First-principles data

Crystal; Space group; Case; Method; Result; measured
VNi2Zn; P4/mmm; -; r²SCAN; "cell parameter a 2.567 angstrom; lattice constant c 7.030 angstrom"; -
hexagonal CrSi2; -; W replacing Cr, 1 out of 9; r²SCAN; "cell parameter a 4.398 angstrom; lattice constant c 6.348 angstrom; average of the 10 shortest interatomic distances from the doping site 2.552 angstrom; ΔV_atom/V_atom 1.998 %"; -
B1 ScN; -; -; r²SCAN; "cell parameter a 4.510 angstrom; theoretical density 4.270 g/cc; average nearest-neighbour interatomic distance 2.255 angstrom; mean nearest-neighbour (NN) distance of nitrogen for a coordination number of 6 2.255 angstrom"; a = 4.505 Å (NaCl type), density = 4.2 g/cm³
wurtzite-kesterite Cu2ZnSiS4; -; -; HSE; "cell parameter a 6.147 angstrom; lattice parameter b 6.415 angstrom; lattice constant c 9.653 angstrom"; a = 6.134 Å (synchrotron powder X-ray diffraction, on the paper's own axes)